Simulation summary

1. Bi2Sr (P2_1/m, monoclinic): r²SCAN+rVV10 magnetic moment 0.00 μ_B/atom
2. AgReF6 (R-3): HSE calculated min. direct gap 1.77 eV
3. La2Pd15Cd2 (R-3m), spin-orbit: if heavy: r²SCAN r2SCAN resistivity of a square wire of width 8 nm at room temperature, including any spin-orbit correction 79.1 μΩ-cm
4. Zn5MnZr6 (Immm, orthorhombic), (012) facet, treated as non-magnetic: r²SCAN surface energy 1.83 J m⁻²
5. Be2SnSiSb4 (I-4): derived from AMSET without the carriers' screening of phonons (r²SCAN's bands fitted to HSE06's, with spin-orbit coupling), and from the phonons' Boltzmann equation (r²SCAN) n-type zT_max at 900 K with κ_lat extrapolated from 300 K 0.387
6. CaPtO3 (Cmcm): G0W0 from r²SCAN (with r²SCAN's spin-orbit coupling added) calculated minimum direct band gap (G0W0+SOC) 3.21 eV, calculated offset of the smallest direct gap above the band gap in G0W0 with SOC 0.13 eV
7. MgSnB2O6 (R-3, rhombohedral): TASK calculated TASK lowest direct band gap minus fundamental band gap 0.13 eV
8. yttrium aluminum monoclinic (P2_1/c, monoclinic): r²SCAN ε_inf 3.43, wavenumber of the lowest optical phonon at the Γ point 75 cm-1, ω_max(Γ) with LO–TO splitting 916 cm-1
9. Zn2MgS3 (Cmc2_1, orthorhombic): derived from AMSET without the carriers' screening of phonons (r²SCAN's bands fitted to HSE06's, with spin-orbit coupling), and from the phonons' Boltzmann equation (r²SCAN+rVV10) peak dimensionless figure of merit for electron carriers at room temperature with the calculated phonon thermal conductivity κph 0.004
10. V8Rh (I4/mmm): r²SCAN (remark: the magnetic order is undecided) max. atomic moment 0.09 Bohr magnetons, net magnetization 0.04 T, absolute spin polarisation at the Fermi level 9 %, E(lowest non-FM order) − E(FM) 0.0 meV per magnetic atom
11. ZnBaPF (P4/nmm, tetragonal): r²SCAN V/N 20.4 Å³/atom; vs observed: volume = 20.42 Å³/atom (293 K, diffraction)
12. BaBi2O6 (P-31m): G0W0 from r²SCAN (with r²SCAN's spin-orbit coupling added) calculated minimum direct band gap (G0W0+SOC) 3.42 eV, calculated offset of the smallest direct gap above the band gap in G0W0 with SOC 0.05 eV
13. InSbTe3 (R3m): AMSET without the carriers' screening of phonons (r²SCAN's bands fitted to HSE06's, with spin-orbit coupling) AMSET thermopower at 600 K for 10¹⁹ cm⁻³ hole doping 44 μV/K, hole POP scattering rate at 600 K (undoped crystal) 72.9 per ps
14. Ba3NbAs3O (Pnma), (001) surface: r²SCAN+rVV10 surface energy 0.43 J m⁻²
15. Mo2VO6 (P4_2/mnm, tetragonal): r²SCAN shear modulus μ 125 GPa, Young's modulus (Y) 324 GPa
16. CoHfSi (Pnma, orthorhombic): r²SCAN bulk modulus K 181 GPa
17. lithium nickel vanadate (Imma, orthorhombic): Slack's formula on r²SCAN+U's elastic constants κL (Slack, 300 K) 8.87 W/m-K
18. Y2SiTe (I4_1/amd, tetragonal), (101) facet: r²SCAN+rVV10 surface energy 0.89 J m⁻²
19. aluminium niobate (P2/c, monoclinic), (011) facet: r²SCAN surface energy 1.22 J m⁻²
20. Ti4Fe2MgCaO12 (Immm, orthorhombic): r²SCAN+U (remark: the magnetic order is undecided) magnetic moment 0.40 μ_B/atom
21. In3CdAsTe4 (P1, triclinic): HSE06 with spin-orbit coupling where it matters, over all directions effective mass of electrons 0.11 m₀
22. MnIr2Al4 (R-3m): r²SCAN max. atomic moment 3.51 Bohr magnetons, net magnetization 0.37 T, absolute spin polarisation at the Fermi level 29 %, E(lowest non-FM order) − E(FM) 10 meV per magnetic atom
23. Heusler FeRu2Si, (331) facet: r²SCAN vacuum work function 4.55 eV
24. In2Ir3Zr2 (R3m, rhombohedral): r²SCAN bulk modulus K 173 GPa
25. cubic perovskite lead titanium oxide: r²SCAN theoretical density 8.26 g cm⁻³, energy above the convex hull of competing phases 30 meV per atom, cohesive energy per atom 5.72 eV/atom; vs observed: PbTiO3 (macedonite, tetragonal perovskite, P4mm): density = 7.82 g/cm³
26. rutile SnO2 (P42/mnm): r²SCANh calculated VBM–CBM gap 2.79 eV; vs observed: band gap = 3.6 eV (n-type)
27. Mo2CuO7 (P2/c, monoclinic): HSE06, on the structure from r²SCAN+U ε_inf 3.61
28. zinc-blende GaN (F-43m), carriers: electrons: full matrix elements in PBEsol, on HSE06's bands mobility of electrons from a full-matrix-element calculation 2200 cm²/(V s)
29. Sn2CaO5 (Cmcm, orthorhombic): G0W0 with spin-orbit coupling calculated VBM–CBM gap 3.84 eV
30. AuPd (I4_1/amd, tetragonal): r²SCAN magnetic moment 0.00 μ_B/atom
31. ZnAlON (P3m1): HSE06, on the structure from r²SCAN+rVV10 HSE06 electronic dielectric constant 3.90
32. BaAgSeF (P4/nmm): PBEsol, with HSE06's band energies n-type weighted mobility μn(md*/m0)^(3/2) 12 cm²/(V s), mobility of electrons parallel to the crystallographic c axis 53 cm²/(V s)